DFT results

Calculations on MgHg₃Te₄ [P-4m2, no. 115] with TASK yield a harmonic mean of the directional hole effective masses of 0.149 m₀.
With rMS-RPBEl, we obtain for UPSe [P4/nmm] (+2.4% uniaxial strain along [001], other dimensions held) a magnetic moment of 0.74 μB per atom. In the lab, unstrained UPSe (I4/mmm) shows a saturation moment per atom of 0.3433 μB (5 K, spontaneous moment from easy-axis magnetisation).
With MS-PBEl, we obtain for 1T-VTe2 [P-3m1] (no spin) a density of states N(E) averaged over approximately E_F ± 0.4 eV of 0.742 states/eV per atom.
Calculations on KSnAs [P6₃mc, no. 186] with WC yield a cell volume per atom of 30.9 Å3/atom. As measured, it has a volume of 31.21 Å³/atom (diffraction).